Simulation summary

| crystal | space group | case | measured | theory | remark | calculated energy band gap [eV] |
|---|---|---|---|---|---|---|
| tricalcium uranate | R-3 | - | - | DFT-HSE06 | - | 4.16 |
| MgHfN2 | I4_1/amd | - | - | DFT-HSE06 | - | 1.76 |
| Sc2OsAl | P4/mmm | - | - | DFT-r2SCAN | - | 0.00 |
| HfZrO4 | P21/c | - | - | an optimally tuned hybrid with spin-orbit coupling | - | 6.07 |
| Cd5OS4 | I-4m2 | - | - | G0W0 with spin-orbit coupling | - | 1.89 |
| BaZnO2 | P3121 | - | - | r2SCAN0 | - | 5.00 |
| rhombohedral aluminium carbide | - | - | band gap = 3.0 eV (approximate value) | DFT-HSE06 | - | 2.13 |
| Rb2SiAs2 | Ibam | - | - | DD-RSH-CAM with spin-orbit coupling | - | 2.16 |
| MgHgSn2P4 | I-4 | - | - | DD-RSH-CAM with spin-orbit coupling | - | 1.29 |
| PbTi2O6 | P-31m | - | - | DFT-HSE06 | - | 2.42 |
| BaBi2O(BO3)2 | P6_3/m | - | - | G0W0 with spin-orbit coupling | - | 3.82 |
| Cu2Mn3TiS8 | R-3m | - | - | DFT-HSE06 | - | 0.00 |
| Zn3Ta2O8 | C2/c | - | band gap = 4.5 eV (powder, UV-Vis diffuse reflectance) | r2SCAN0 | - | 6.64 |
| cubic perovskite strontium germanate | - | - | band gap = 2.7 eV (cubic perovskite) | DFT-HSE06 | - | 2.08 |
| scheelite-type NaSmMo2O8 | I-4 | - | - | DFT-HSE06 | 4f levels left out | 4.92 |
| HgZn3S4 | Pmn2_1 | - | - | DFT-r2SCAN | - | 1.75 |
| β-tellurium dioxide | - | - | optical gap = 3.7 eV (optical absorption) | HSE06+D3 | - | 3.34 |
| Ba2InSbO6 | Fm-3m | start: r²SCAN | - | GW (G0W0@r2SCAN) | - | 3.23 |
| MgSb2O4 | P4_2/mbc | - | - | DFT-HSE06 | - | 3.48 |
| ZnSiAsP | I2_12_12_1 | - | - | G0W0 with spin-orbit coupling | - | 1.92 |
| CsErZnSe3 | Cmcm | - | optical gap = 2.56 eV (for the face normal to the 10.9 Å axis, at an unstated temperature, by optical absorption, on a single crystal) | HSEsol | 4f levels left out | 2.97 |
| RbZnBr3 | Cmc2_1 | start: r²SCAN | - | GW (G0W0@r2SCAN) | - | 6.16 |
| M'-yttrium tantalate | - | - | optical gap = 5.1 eV (at an unstated temperature, from absorption and luminescence, on a powder) | DFT-HSE06 | - | 5.76 |
| In5P3Te3 | Pmm2 | - | - | r2SCANh | - | 0.43 |
| chernovite-(Y) (yttrium arsenate) | - | - | - | DD-r2SCANH with spin-orbit coupling | - | 7.76 |
| Cd(SH)Br | P6_3mc | - | - | an optimally tuned hybrid with spin-orbit coupling | - | 4.72 |
| pentacalcium trialuminate | Cmc2_1 | - | - | r2SCAN0 | - | 7.19 |
| Er2GaS | Cmcm | - | - | DFT-HSE06 | 4f levels left out | 0.00 |
| BaZn2O3 | Immm | - | - | DD-r2SCANH with spin-orbit coupling | - | 4.13 |
| InSnSb | P3m1 | - | - | r2SCAN+rVV10 | - | 0.00 |
| rock-salt strontium polonide | - | - | - | DFT-HSE06 | - | 2.26 |
| In3SbS6 | P2_1/m | - | - | r2SCAN+rVV10 | - | 1.84 |